Simulation summary

Q: What does GGA-PBE give for Pb substituting for In in rock-salt InN [Fm-3m] (1 in 16)?
A: The mean density of states in a window of roughly ±0.4 eV centred on EF is 0.067 states/eV per atom.

Q: What does r2SCAN+rVV10 give for a two-dimensional crystal of B2O3 [No. 167] (4-layer)?
A: The VBM depth below vacuum is 7.52 eV.

Q: What does GGA-PBEsol give for FeCoB2 (100) [No. 31] (film thickness 4.5 Å)?
A: The magnetic moment is 0.35 μ_B/atom.

Task: estimate the PBEsol+U result for a substitutional nitrogen impurity at the oxygen site (next to 1 Si and 1 Ti) in TiSiO4 [No. 150] (x_N = 12.5%).
Answer: net spin magnetization integrated over the cell 1 Bohr magnetons and largest single-site spin moment (m_max) 0.811 Bohr magnetons

Task: estimate the MACE-MPA-0+D3(BJ) (machine-learned potential) result for MgSiO3 [No. 12].
Answer: G_VRH 66.44 GPa, Hill-averaged Young's modulus 177.7 GPa, Poisson's ratio (Voigt–Reuss–Hill average) 0.337, longitudinal acoustic velocity (polycrystalline average) 8.649 km/s, transverse elastic wave velocity in the polycrystal 4.285 km/s and θD from elastic constants 683.0 K
In experiments on MgSiO3 (Pbca), the Poisson's ratio is 0.215 (295 K, Voigt-Reuss-Hill average of measured elastic constants). In experiments on MgSiO3 (Pnma), the transverse speed of sound is 6.49 km/s (polycrystal, Brillouin scattering). In experiments on MgSiO3 (bridgmanite, Pnma), the shear modulus is 184.2 GPa. In experiments on MgSiO3 (enstatite, Pbca), the Debye temperature is 719 K. In experiments on MgSiO3 (orthorhombic), the longitudinal speed of sound is 8.078 km/s (single crystal, 298 K, Hill average from single-crystal elastic constants, Brillouin scattering). In experiments on MgSiO3 (phase not stated), the Young's modulus is 90 GPa (ceramic).

Task: estimate the vdW-DF2 result for Ba2TiNbO6 [P4/mmm].
Answer: mean density of states in a window of roughly ±0.4 eV centred on EF 0.219 states/eV per atom

Task: estimate the HSE result for a sheet of BiSbSeTe2 [R3m] (1 layer) (remark: doubtful).
Answer: electron affinity 4.01 eV

Q: What does r2SCAN+rVV10 give for Ge2Sb2S5 [P-3m1]?
A: The unit cell dimension a is 3.849 Å, the c-axis length is 15.53 Å, the D_calc is 4.576 g/cm³, the mean nearest-neighbour distance is 2.671 Å and the average spacing between neighboring layers is 15.53 Å.

Task: estimate the GGA-PBEsol result for a substitutional antimony impurity at the silicon site in CrB-type CaSi [No. 63] (1 in every 16 substituted).
Answer: unit cell dimension a 4.498 Å, unit-cell parameter b 10.72 Å, c-axis length 3.881 Å, mean dopant-site bond length (CN = 2) 2.703 Å and atomic volume change ΔΩ/Ω0 1.430 %

Q: What does HSE give for BaBiO2Cl [Cmcm]?
A: The calculated E_gap is 4.49 eV.
Measurements on BaBiO2Cl (Cmcm) find a band gap of 3.71 eV (powder, UV-vis diffuse reflectance).

Task: estimate the EAM (force field) result for Na (0001) [No. 194] (film thickness 6.2 Å).
Answer: surface energy per unit area 0.13 J m⁻²
Experiment gives Na (bcc, Im-3m) a mean surface energy of 0.273 J/m² (polycrystal, ultrasonic measurement).

Task: estimate the HSE06@PBE result for a substitutional phosphorus impurity at the oxygen site (site 1 of 4) in ordered Sn0.5Si0.5O2 [No. 4] (1 in every 16 substituted).
Answer: calculated largest eigenvalue gap in the neighborhood of the Fermi level 2.414 eV, calculated energy separation between the highest filled and lowest empty states 2.414 eV, net spin magnetization integrated over the cell 1 Bohr magnetons and largest single-site spin moment (m_max) 0.326 Bohr magnetons

Task: estimate the GGA-PBEsol result for ordered Co2Si0.5Ge0.5 [No. 11].
Answer: mean density of states in a window of roughly ±0.4 eV centred on EF 1.026 states/eV per atom, spin polarization near the Fermi level -8.59 % and largest single-site spin moment (m_max) 0.371 Bohr magnetons

Task: estimate the HSE06@PBE result for Li2PtF6 (001) [No. 136] (film thickness 9.2 Å).
Answer: calculated Eg (direct) 4.710 eV

Task: estimate the AM05 result for Mn substituting for Li in LiH [Fm-3m] (1 in 27) (remark: doubtful: it includes the strain energy of another functional's geometry).
Answer: substitutional energy 1.61 eV

Q: What does GGA-PBE give for Ru2PtNi (110) [No. 99] (film thickness 7.6 Å)?
A: The surface energy per unit area is 2.46 J m⁻².

Task: estimate the GGA-PBEsol result for HgZn2S2Se (100) [No. 44] (film thickness 3.9 Å).
Answer: surface energy per unit area 0.31 J m⁻²

Q: What does HSE06@PBE give for a slab model of the (100) surface of ordered GaP0.5As0.5 (~8 Å thick ({11-20} of the parent hexagonal lattice))?
A: The electron affinity is 3.53 eV.

Q: What does PBE0 give for Ca2Si [No. 225]?
A: The calculated E_gap is 1.71 eV.
Experiment gives Ca2Si (Pnma) a band gap of 0.9 eV (298 K, from conductivity slope or optical absorption edge, not stated which).

Q: What does GGA-PBEsol give for RuB2 (100) [No. 59] (film thickness 5.7 Å)?
A: The workfunction is 5.17 eV.

Q: What does r²SCAN give for Ta2NbGe6 (001) [No. 21] (film thickness 13.6 Å)?
A: The workfunction is 4.45 eV.

Task: estimate the rev-vdW-DF2 result for CsNaPdI2Br4 [I-4m2].
Answer: ΔHf -1.13 eV atom⁻¹

Q: What does PBE+D3(BJ) give for neutral interstitial nitrogen in Ga2NAs [No. 115] (periodic cell with 32 atoms) (remark: doubtful)?
A: The net spin magnetization integrated over the cell is 0.925 Bohr magnetons.

Q: What does GGA-PBEsol give for chalcopyrite CuInSe2 (110) [No. 122] (film thickness 6.1 Å)?
A: The VBM depth below vacuum is 5.15 eV.
As measured, CuInSe2 (I-42d) has an ionisation energy of 5.65 eV (single crystal, (011) face, photoelectron spectroscopy).